Calculated properties

- CuSrBaLiO4 (Pmmm): GGA-PBEsol energy of formation -1.94 eV/atom
- Al2Co2Si (P-3m1), +2% uniaxial strain along [0001]: HSE theoretical band gap 0.00 eV
- Cu2Pd3Mg (P-3m1): r²SCAN lowest optical phonon at the zone centre (negative if imaginary) 97.00 cm⁻¹
- Zn3Hg2Se2Te3 (R3m): r²SCAN energy of formation -0.46 eV/atom
- Cu4CsP3 (R-3m): GGA-PBEsol volume 17.9 Å³/atom
- Cu4As (I4/m), +2.4% uniaxial strain along [110]: PET-OMAD-S (machine-learned potential) volume 12.4 Å³/atom
- ScSbSe3 (P21/m): N12 (remark: doubtful: it includes the strain energy of another functional's geometry) energy of formation -0.88 eV/atom
- Ti4Si3GeTe4 (I-42m): GGA-PBEsol lattice constant a 5.084 Å, density 6.399 g/cm³, mean distance to the nearest neighbour 2.660 Å
- Ba2SbAsO6 (Fm-3m): GGA-PBEsol (remark: doubtful: two programs disagree under PBEsol) highest zone-centre vibration of the computed cell 547.0 cm⁻¹
- zinc-blende BP (F-43m), +2% uniaxial strain along [110]: PET-MAD-S 1.6 (machine-learned potential) volume 11.9 Å³/atom; vs experiment: unstrained BP (F-43m): volume 11.68 Å³/atom (diffraction)
- MgPbSn4S6 (P2/m): MACE-MPA-0 (machine-learned potential) elastic Debye temperature 239.1 K
- BeTe (F-43m), +1.5% uniaxial strain along [001], other dimensions held: N12-SX theoretical smallest direct gap 4.405 eV; vs experiment: unstrained BeTe (zinc blende, F-43m): smallest direct gap 4.1 eV (300 K, optical reflection)
- K2RbOCl (P4/mbm): r²SCAN volume 27.9 Å³/atom
- NaAgAu2Se2 (C2/m): r²SCAN lowest optical phonon at the zone centre (negative if imaginary) -52.34 cm⁻¹, mean electronic relative permittivity 6.508, long-wavelength refractive index (mean over directions) 2.551
- TaAu3Te4 (P-43m), on the lattice of Ag3TaTe4: mTASK theoretical band gap 1.38 eV
- ZnSiS3 (R-3): r²SCAN (remark: without LO-TO splitting) top optical phonon 482 cm-1
- ZnMg3Se4 (R-3m): PET-MAD-S 1.6 (machine-learned potential) elastic constant C44 34.89 GPa, Poisson's ratio (Hill average) 0.272, longitudinal speed of sound in a polycrystal 5.018 km/s, transverse speed of sound in a polycrystal 2.810 km/s, elastic Debye temperature 342.3 K
- K2SCl6 (C2/m): HSE theoretical band gap 2.90 eV
- Al5GaP5As (Cm), +2% biaxial strain in the (001) plane: r²SCAN+D3(BJ) volume 21.2 Å³/atom
- Cd3Ca2Se4Te (Cm): GGA-PBEsol theoretical band gap 0.62 eV
- CsCaCO3F (P-6m2): SevenNet-l3i5 (machine-learned potential) lowest optical phonon at the zone centre (negative if imaginary) -107.3 cm⁻¹
- GaAgZr (Amm2): mBEEF theoretical band gap 0.00 eV
- CrSi2 (P4/mmm): r²SCAN (remark: not the ground state) volume 13.5 Å³/atom; vs experiment: CrSi2 (P6422): volume 12.02 Å³/atom (diffraction)
- BiIn4P3 (P-43m): r²SCAN volume 28.6 Å³/atom